DFT results

With DFT-PBE, we obtain for Mg2PdZn (P4/mmm) (remark: without LO-TO splitting) an ω_max(Γ) of 301 cm⁻¹.
With DFT-r2SCAN, we obtain for body-centered cubic Nb a volume of 18.0 A^3/atom. Experiment gives it a volume of 18.07 Å³/atom (diffraction).
Calculations on WMo2VSe8 (P-6m2) (+1.5% biaxial strain in the (0001) plane) with rVV10 yield a magnetization M of 0.07 μB/atom.
With LAK, we obtain for MgCdO2 (P4/mmm, no. 123) a calculated E_g^dir of 3.063 eV.
With MACE-MPA-0 (machine-learned potential), we obtain for HgMnTe2 (P-4m2) (+1.5% biaxial strain in the (001) plane) a volume of 35.1 A^3/atom.
With DFT-PBEsol, we obtain for Zr3Mo2N5 (R-3m, no. 166) an a-axis lattice constant of 3.168 Å, a c-axis length of 37.86 Å, a D_calc of 8.109 g/cm^3, an average nearest-neighbor distance ⟨d_NN⟩ of 2.212 Å, a shortest Mo nearest-neighbour distance of 2.191 Å and a first-shell Mo bond distance (max.) of 2.195 Å.
Calculations on AgTiCo6C2 (P4/mmm, no. 123) with DFT-PBE yield a magnetization M of 0.15 μB/atom.
Calculations on NbOCl3 (P42/mnm, no. 136) (ε_biax = -3.6% in the (001) plane) with PBE0 yield a calculated bandgap of 4.31 eV.
Calculations on PdSi (P213) with AM05 (remark: doubtful: it includes the strain energy of another functional's geometry) yield an enthalpy of formation of -0.48 eV per atom. In the lab, PdSi (Pnma) shows a formation enthalpy of -57.7 kJ/mol, or -0.299 eV/atom (298 K).
With rigid-ion Morse (force field), we obtain for SrBaZr2O6 (P4/mmm, no. 123) (+0.75% uniaxial strain parallel to [100]) a volume of 14.7 A^3/atom.
Calculations on 10H-SiC (P3m1, no. 156) (-1% uniaxial strain parallel to [1-100]) with GFN1-xTB (tight binding) yield a hole effective mass (harmonic mean over directions) of 0.999 m₀, an energy difference ΔE with respect to the unstrained lattice of 1.249 meV atom⁻¹ and a σ (uniaxial, tension positive) of -3.545 GPa. When unstrained SiC (6H, P63mc) is measured, the hole mass is 1 m_e.
Calculations on Mo6Co4Ni2B (Fd-3m) with DFT-PBE yield a volume of 12.5 A^3/atom.
With DFT-PBEsol, we obtain for KAlO2 (Fd-3m) a volume of 16.1 A^3/atom. Experiment gives KAlO2 (Pbca) a volume of 14.35 Å³/atom (300 K, diffraction).
With DFT (LDA), we obtain for Pb2TiVO6 (Pmm2, no. 25) a volume of 11.4 A^3/atom.
With PET-OMAD-S (machine-learned potential), we obtain for Ta2VN3 (P-6) a lowest optical phonon frequency at Γ (imaginary shown as negative) of 160.8 cm⁻¹.
Calculations on Ta2WMoS8 (Cm, no. 8) (ε_biax = +1.6% in the (001) plane) with r2SCAN+D3(BJ) yield an electronic density of states near the Fermi level (within about 0.4 eV) of 0.369 states/eV per atom, an energy difference ΔE with respect to the unstrained lattice of 3.799 meV atom⁻¹ and an average in-plane stress (σ_xx + σ_yy)/2 (tensile > 0) of 1.970 GPa.
With DFT-PBEsol, we obtain for TaMo2 (P-3m1, no. 164) a B_0 of 258 GPa.
With DFT-PBE, we obtain for Ga2AlN3 (Cm) a volume of 11.4 A^3/atom.
Calculations on Mo2SSe3 (Pmn21, no. 31) (ε_biax = -2.4% in the (001) plane) with optB88-vdW (remark: doubtful) yield an electron band mass of 0.51 m₀.
With DFT-PBE, we obtain for CdCuO2 (P4/mmm) a volume of 11.9 A^3/atom.
Calculations on delta-AuSn (P63/mmc) (+1% uniaxial strain along [1-100]) with DFT-PBEsol yield an electronic density of states near the Fermi level (within about 0.2 eV) of 0.320 states/eV per atom, a Fermi-surface average of v_F of 11.29 10⁵ m/s, an energy difference ΔE with respect to the unstrained lattice of 0.237 meV atom⁻¹ and a σ (uniaxial, tension positive) of 0.383 GPa.
Calculations on LiCuH2 (I-42d, no. 122) with DFT (LDA) (remark: doubtful: it includes the strain energy of another functional's geometry) yield a relative total energy (P4/mmm phase taken as zero) of -64.42 meV atom⁻¹.
With PET-OMat-S (machine-learned potential), we obtain for Hf2ZrC3 (Cmcm) (-2.4% biaxial strain in the (001) plane, other dimensions held) an energy difference ΔE with respect to the unstrained lattice of 28.45 meV atom⁻¹ and an average in-plane stress (σ_xx + σ_yy)/2 (tensile > 0) of -15.93 GPa.
Calculations on zincblende ZnS (F-43m, no. 216) with WC (remark: without LO-TO splitting) yield an ω_max(Γ) of 287 cm⁻¹. Experimentally, it has a highest zone-centre phonon of 277 cm⁻¹ (Raman scattering at room temperature).